Computed values

Ge4Y5 [C2/m, No. 12] | MACE-MPA-0 (machine-learned potential) | compression modulus: 69 GPa
C4NbSiTi2 [P3m1, No. 156], N-on-C substitution (next to 3 Si and 1 Ti), 1 in 16 | PBEsol | substitutional energy: -1.5 eV
rhombohedral molybdenum diboride, Ti-on-Mo substitution, 1 in 8 | PBEsol+DMFT | maximum dynamically screened moment of a d shell in the paramagnetic state: 0.092 μB | maximum instantaneous local moment of a d shell: 1.723 μB
CuTa2O6 (copper(II) tantalate) [Imm2, No. 44], (1 0 0) facet, 8.5 Å film | HSEsol | magnetization M: 0.1 Bohr magnetons per atom
ScGe2 (scandium digermanide) [Cmcm, No. 63], (0 0 1) facet, 5.7 Å film | r²SCAN | calculated band gap: 0.0 eV; vs measured: bulk ScGe2 (Cmcm): band gap = 0 eV (a metal, no gap)
As6Cd6RaSr2 [P-31m, No. 162] | r²SCAN | volume per atom: 27 A^3/atom
Bi4S2Sb2Te7 [P1, No. 1], Sn-on-Bi substitution (site 3 of 4), 1 in 8 | HSE06+D3(BJ) | calculated ε(lowest unoccupied) − ε(highest occupied): 0.000 eV
STi3(0 1 0) surface [Cmcm, No. 63], 9.2 Å film | HSE06 | mean density of states in a window of roughly ±0.2 eV centred on EF: 0.633 states/eV per atom
Ag2TeCl6 [R-3], sheet, 2 layers | PBEsol+D3(BJ) | ionization potential (IP): 6.7 eV
AlGa3SSeTe2 [Cm, No. 8] | PET-OMAD-S+D3(BJ) (machine-learned potential) | compression modulus: 34 GPa
La6GeTe3S2 [C2/m], (010) surface, 12.9 Å film | r2SCAN+D3(BJ)-ATM+SOC (remark: doubtful: it includes the strain energy of another functional's geometry) | specific surface energy: 1.0 J m⁻²
Al4Au3IrLa2 [P-4m2, No. 115] | TM | mean density of states in a window of roughly ±0.4 eV centred on EF: 0.591 states/eV per atom
S6Se2Ta3W [Imm2, No. 44] | HISS | mean density of states in a window of roughly ±0.4 eV centred on EF: 0.379 states/eV per atom
Al5Co4Ir [P4/mmm, No. 123] | MACE-MPA-0 (machine-learned potential) | stiffness matrix element C44: 132.9 GPa | Poisson's ratio (Voigt–Reuss–Hill average): 0.259 | polycrystalline longitudinal elastic wave velocity vl: 6.752 km s⁻¹ | transverse sound velocity vt of the polycrystalline aggregate: 3.851 km s⁻¹ | θD^el: 555.8 K
Ca5MnP4(0 1 0) surface [Cm, No. 8], 4.0 Å film | r²SCAN (remark: not the ground state) | specific surface energy: 0.7 J m⁻²
RbMoPO5Cl [P4/nmm] | MACE-MPA-0 (machine-learned potential) | volume per atom: 18 A^3/atom
AgAs4Ca2Pd3 [P-4m2, No. 115] | mTASK | mean density of states in a window of roughly ±0.4 eV centred on EF: 0.307 states/eV per atom
CoSTe [P3m1, No. 156], 2D sheet, 4 layers | LDA (remark: doubtful) | vacuum work function: 4.7 eV
NbO10Ta3 [Cm, No. 8], N-on-O substitution (site 8 of 8), 5% N | r²SCAN (remark: doubtful) | largest local magnetic moment (spin contribution): 0.544 μB
Ag2CaIn(1 1 0) surface [Fm-3m, No. 225], 7.3 Å film | r²SCAN | ⟨dNN⟩: 2.955 Å | z_max − z_min of the slab's atomic positions: 5.344 Å | minimum atomic pair distance r_min: 2.925 Å
CLa3Sb [Pm-3m, No. 221] | SCAN+rVV10 | mean density of states in a window of roughly ±0.4 eV centred on EF: 0.670 states/eV per atom
Ag2Se [Pnma], (001) surface, 13.8 Å film | HSE06 | calculated band gap: 0.4 eV; vs measured: bulk Ag2Se (P212121): band gap = 0.2 eV (polycrystal)
CaHPZn [P63mc, No. 186] | PBEsol | volume per atom: 16 A^3/atom
NbS [P-6m2], Se substituting for S, 12.5% Se | r²SCAN (remark: doubtful: the cells may differ in a second way, such as a distortion that only some of them made, so their differences needn't come from the stated change) | mean distance between the dopant and its 6 nearest neighbours: 2.639 Å
BaSi4O9 [P-6c2], Ga substituting for Si (6-fold site), 1 in 8 | r²SCAN | cell parameter a: 6.603 Å | lattice parameter c: 9.556 Å | mean distance between the dopant and its 6 nearest neighbours: 1.958 Å | relative change in mean atomic volume: 4.714 %
GeO6Pd2 [C2/m, No. 12] | SevenNet-0+D3(BJ) (machine-learned potential) | G_Hill: 26.51 GPa | Young's modulus E in the Hill approximation: 68.05 GPa | Poisson's ratio (Voigt–Reuss–Hill average): 0.283
CdCs4F8Fe [Cmmm, No. 65] | PET-OMat-S+D3(BJ) (machine-learned potential) | largest normal-mode wavenumber at the simulation cell's Brillouin-zone center: 418.8 cm⁻¹ | mixing enthalpy with respect to I4/mmm Cs2CdF4 and I4/mmm Cs2FeF4: -3.485 meV per atom
GeO4Sn(1 0 0) surface [Pmmm, No. 47], 7.6 Å film | optB86b-vdW | CBM depth below vacuum: 6.2 eV
Mo2NbW3 [Imma, No. 74] | PBEsol | θD^el: 393.5 K
AlSnV6 [Pm-3, No. 200] | HSE06 | mean density of states in a window of roughly ±0.4 eV centred on EF: 1.071 states/eV per atom
Co4Ge4TiZr3 [Cm, No. 8] | HSE06 | volume per atom: 15 A^3/atom
LuPd2Si [Pnma, No. 62] | SevenNet-l3i5 (machine-learned potential) | volume per atom: 17 A^3/atom